Simulation summary

## hexagonal Mn2Ni3Ge (P6_3/mmc)
PET-OMat-S (machine-learned potential) results
min. optical phonon freq. at Γ (imag. as negative): 59.63 cm⁻¹

## rhombohedral Ti4Mo3 (R-3m)
SCAN+rVV10 results
electronic density of states near the Fermi level (within about 0.2 eV): 1.538 states/eV per atom

## C3H3N7S3 (P-1)
r2SCAN+D4 results
remark: doubtful
m_h* (harmonic average over directions): 4.669 mₑ

## cubic Mn2FeAs (F-43m), +3% biaxial strain in the (110) plane
LDA results
orbital moment of the most magnetic element: 0.018 μ_B
E_strain: 22.08 meV per atom
average in-plane normal stress (+ tensile, − compressive): 10.07 GPa

## tetragonal Hf3Te2 (I4/mmm), +1.5% uniaxial strain along [100]
vdW-DF2 results
volume per atom: 28.1 Å3/atom

## trigonal C6GeSi5 (P3m1)
PET-MAD-S 1.6 (machine-learned potential) results
volume per atom: 10.9 Å3/atom

## tetragonal Co2FePtNi2 (P4mm)
PBEsol results
volume per atom: 11.5 Å3/atom

## Co2AgCu (P4mm)
EAM (force field) results
volume per atom: 13.1 Å3/atom

## cubic double perovskite Sr2CrTaO6, spins ferromagnetic
HSE06 results
magnetic moment: 0.30 μ_B/atom

## trigonal Ag2InGaSe4 (P-3m1)
WC results
computed energy gap: 0.00 eV
measured: AgGa0.5In0.5Se2 (alloy, I-42d): band gap = 1.4 eV (optical transmission edge)

## rhombohedral Ca2MgRhO6 (R-3), -1.2% biaxial strain in the (0001) plane
PET-OMat-S (machine-learned potential) results
remark: not the ground state
E_strain: 2.793 meV per atom
average in-plane normal stress (+ tensile, − compressive): -3.148 GPa

## orthorhombic IrAuCu4 (Pmmm)
LDA results
electronic density of states near the Fermi level (within about 0.2 eV): 0.715 states/eV per atom

## triclinic NS2 (P-1), at 4.5 GPa
DD-r2SCANH results
computed energy gap: 2.16 eV

## tetragonal La4Al2O (I4/mmm)
HSE06 results
volume per atom: 28.8 Å3/atom

## rhombohedral perovskite LaCrO3
r2SCAN results
magnetic moment: 0.00 μ_B/atom

## trigonal NaPbLaBr6 (P3)
MACE-MPA-0 (machine-learned potential) results
stiffness matrix element C44: 17.85 GPa
Poisson's ratio (Voigt–Reuss–Hill average): 0.306
polycrystalline longitudinal sound velocity: 2.937 km s⁻¹
transverse elastic wave velocity in the polycrystal: 1.552 km s⁻¹
Debye temperature derived from elastic moduli: 166.8 K

## tetragonal MgZrHg (P4/nmm)
PET-MAD-S 1.6 (machine-learned potential) results
remark: doubtful: it relaxed to a cell whose proportions differ from the given one's by over 8%
ΔE_f: -0.17 eV/atom

## trigonal In6N5As (P31m), -0.8% uniaxial strain along [11-20]
r2SCAN results
average lateral strain: 0.252 %

## monoclinic Ga5P3As2 (C2)
HSE06@PBE results
computed E_g^dir: 2.094 eV
measured: GaP0.6As0.4 (alloy, F-43m): smallest direct gap = 2.16 eV (polycrystal, 1e+17 carriers per cm³, 300 K, electroreflectance)

## monoclinic OsHBr2Cl4 (C2/m), -1% biaxial strain in the (100) plane
HSE06+D3 results
volume per atom: 26.7 Å3/atom

## monoclinic Na2Bi2O2SSe (Cm)
r2SCAN results
ρ: 6.463 g/cm^3
mean nearest-neighbour distance: 2.493 Å
lattice parameter a: 17.28 Å
unit cell dimension b: 5.754 Å
lattice parameter c: 9.421 Å
lattice parameter β (conventional cell): 92.70 °

## triclinic CaGaAlSe3Te (P1)
PBEsol results
remark: doubtful
m_h* (harmonic average over directions): 0.899 mₑ

## orthorhombic Ca3YNP2 (Immm), on the lattice of Ca3LaNP2
r2SCAN results
electron effective mass m*: 0.32 mₑ

## monoclinic CaLaY2Te4 (P2/m), +0.8% uniaxial strain along [001]
PET-OMAD-S (machine-learned potential) results
volume per atom: 29.7 Å3/atom

## B20 MnSi (P2_13), at 10 GPa
PBEsol results
electronic density of states near the Fermi level (within about 0.2 eV): 0.746 states/eV per atom
spin polarization near the Fermi level: -21.47 %
highest spin moment of any atom: 0.846 μ_B
measured: MnSi (cubic B20, P213) at ambient pressure: ordered moment = 0.4 μB (for Mn, helimagnetic ordered state)

## V5W4 (P-3m1)
PET-OMat-S (machine-learned potential) results
volume per atom: 14.6 Å3/atom

## trigonal Nb2TiSiC4 (P3m1)
r2SCAN results
volume per atom: 12.9 Å3/atom

## orthorhombic MnB4 (Pnnm), +3% biaxial strain in the (100) plane
r2SCAN results
electronic density of states near the Fermi level (within about 0.2 eV): 0.109 states/eV per atom
spin polarization near the Fermi level: 2.30 %
highest spin moment of any atom: 0.817 μ_B

## rhombohedral SrNiCl6 (R-3)
SCAN+rVV10 results
volume per atom: 23.7 Å3/atom

## hexagonal VZn3 (P6_3/mmc), on the lattice of VAu3
PBEsol results
computed energy gap: 0.00 eV

## cubic V6RhGa (Pm-3), -2.25% biaxial strain in the (110) plane, other dimensions held
r2SCAN results
computed energy gap: 0.00 eV

## trigonal PdTeSe (P-3m1)
r2SCAN+D3(BJ) results
ΔE_f: -0.31 eV/atom